Computed values

Compound & Symmetry & Case & Method & Remark & Result & experiment \\
\hline
Zn$_3$Se$_2$S & Cmc2$_1$ & - & HSE06@PBE & - & theoretical band gap E$_g$ 2.7 eV & - \\
K4Ag2AsBi & Amm2 & -1.5% biaxial strain in the (001) plane & PBEsol & - & unit-cell edge length a 6.045 Å; lattice constant b 10.13 Å; lattice parameter c 8.180 Å; density 4.348 g/cm3; average distance from each atom to its closest neighbor 2.991 Å; shortest Ag nearest-neighbour distance 2.528 Å & - \\
Ag$_2$PbO$_2$ & C2/c & [100] axis strained by -3%, remaining dimensions unchanged & HSE06@PBE & - & theoretical minimum vertical band gap 2.686 eV & - \\
NbCl$_2$I$_2$ & Immm & - & rev-vdW-DF2 & - & m$_e$* 1.41 m_e & - \\
NbMoN$_2$ & Pmm2 & - & MACE-MPA-0 (machine-learned potential) & - & average volume per atom 10 Å^3/atom & - \\
MgSnO2 & Imma & +1.5% uniaxial strain along [010] & PBE+D3(BJ) & - & energy difference ΔE with respect to the unstrained lattice 2.378 meV per atom; stress along the uniaxial loading direction (positive for tension) 3.087 GPa & - \\
Li$_6$ZnS$_4$ & P6$_3$mc & - & PET-OMAD-S (machine-learned potential) & - & average volume per atom 16 Å^3/atom & - \\
Si2CO6 & C2 & - & GW (G0W0 from PBE) & - & theoretical band gap E$_g$ 8.9 eV & - \\
Ga2Al2NP3 & Cm & - & HSE06+D3(BJ) & - & theoretical band gap E$_g$ 1.8 eV & - \\
AlBi₂O₆Ti & R3, No. 146 & - & MACE-MPA-0 (machine-learned potential) & - & Hill-averaged shear modulus G$_H$ 42.54 GPa; Young's modulus (Voigt–Reuss–Hill average) 113.5 GPa; single-crystal elastic constant C11 210.2 GPa; single-crystal elastic constant C12 121.5 GPa; single-crystal elastic constant C13 63.23 GPa; single-crystal elastic constant C33 148.1 GPa & - \\
La$_2$ScAlO$_6$ & R$\bar{3}$ & ε$_{biax}$ = +1.6% in the (0001) plane & PBE0 & - & theoretical band gap E$_g$ 6.8 eV & - \\
Ga$_7$AlP$_6$Sb$_2$ & Pm & - & PBEsol & - & heat of formation -0.3 eV atom⁻¹ & - \\
CuFeV$_2$O$_7$ & C2 & ε$_{biax}$ = +2.4% in the (010) plane & PBEsol & - & largest Fe–ligand distance in the first coordination shell 2.063 Å; lattice strain perpendicular to the (010) planes -3.006 % & - \\
Cd3HgS2Se2 & Pmm2 & +1.5% biaxial strain in the (100) plane & MACE-MPA-0 (machine-learned potential) & - & average volume per atom 29 Å^3/atom & - \\
SnPbGe$_2$ & Pmm2 & +0.8% uniaxial deformation along [001] & PBE & - & unit-cell edge length a 4.327 Å; lattice constant b 4.485 Å; lattice parameter c 6.514 Å; density 6.190 g/cm3; average distance from each atom to its closest neighbor 2.659 Å; shortest Sn nearest-neighbour distance 2.712 Å & - \\
GaAlP$_2$ & R3m & at a pressure of 3 GPa & revPBE+D3(BJ) & - & average volume per atom 19 Å^3/atom & - \\
Al₄TeSeS₂ & P3m1 & - & PBE+D3(BJ) & - & heat of formation -0.6 eV atom⁻¹ & - \\
Ca$_2$FeNbO$_6$ & P4/mmm & - & PBEsol & - & net magnetization 0.3 Bohr magnetons per atom & - \\
InGaTe$_2$ & - & 2D sheet & HSE03 & - & theoretical band gap E$_g$ 2.0 eV & - \\
SnF$_4$ & I4/mmm & at a pressure of 2 GPa & optB88-vdW & doubtful & hole conductivity effective mass (directional harmonic mean) 3.106 m_e & - \\
KInPI & R3m & - & PBEsol & - & average volume per atom 30 Å^3/atom & - \\
wurtzite GaN & P63mc & - & MACE-MPA-0 (machine-learned potential) & without LO-TO splitting & maximum zone-center phonon frequency (no LO-TO splitting) 652 cm⁻¹ & highest zone-centre phonon 692 cm⁻¹ (300 K, inelastic x-ray scattering) \\
GaB3N2P2 & Imm2 & -0.8% biaxial strain in the (010) plane & PBE0 & - & theoretical minimum vertical band gap 3.401 eV & - \\
PtSe2 & - & sheet & LDA & - & E$_{vac}$ − E$_{VBM}$ 5.7 eV & - \\
VZn$_2$Ge & P4/mmm & keeping the HfZn$_2$Ge lattice & PBEsol & - & average distance from each atom to its closest neighbor 2.763 Å; average distance from the V site to its 12 nearest neighbors 2.819 Å & - \\
Li5Cl4Br & Immm & at 5 GPa & PBE0@PBE & - & theoretical minimum vertical band gap 8.222 eV & - \\
delafossite CuAlO$_2$ & R$\bar{3}$m & - & PBEsol & - & density 5.074 g/cm3; average distance from each atom to its closest neighbor 1.878 Å; unit-cell edge length a 2.857 Å; lattice parameter c 17.01 Å; average distance from the Al site to its 6 nearest neighbors 1.913 Å & density 5.104 g/cm³ (rhombohedral, X-ray), a = 2.86, c = 16.95 Å (delafossite) \\
Hf$_2$ZrS$_3$Se$_3$ & - & 2D sheet, uniaxially strained by +0.5% along a shortest lattice vector & HSE06@PBE & - & CBM depth below vacuum 4.7 eV & - \\
GaAlPSb & Pmm2 & - & r2SCAN & - & m$_e$* 0.16 m_e & - \\
Mg$_5$Zn$_2$O$_7$ & R$\bar{3}$m & - & optB88-vdW & - & theoretical minimum vertical band gap 3.427 eV & - \\
InAl$_2$P$_3$ & P3m1 & keeping the InAl$_2$As$_3$ lattice & SevenNet-l3i5 (machine-learned potential) & - & single-crystal elastic constant C44 34.55 GPa & - \\
moissanite-6H (SiC) & - & P63mc (form 2) before relaxation & HSE06@PBE & - & theoretical band gap E$_g$ 2.9 eV & band gap 3.02 eV (6H) \\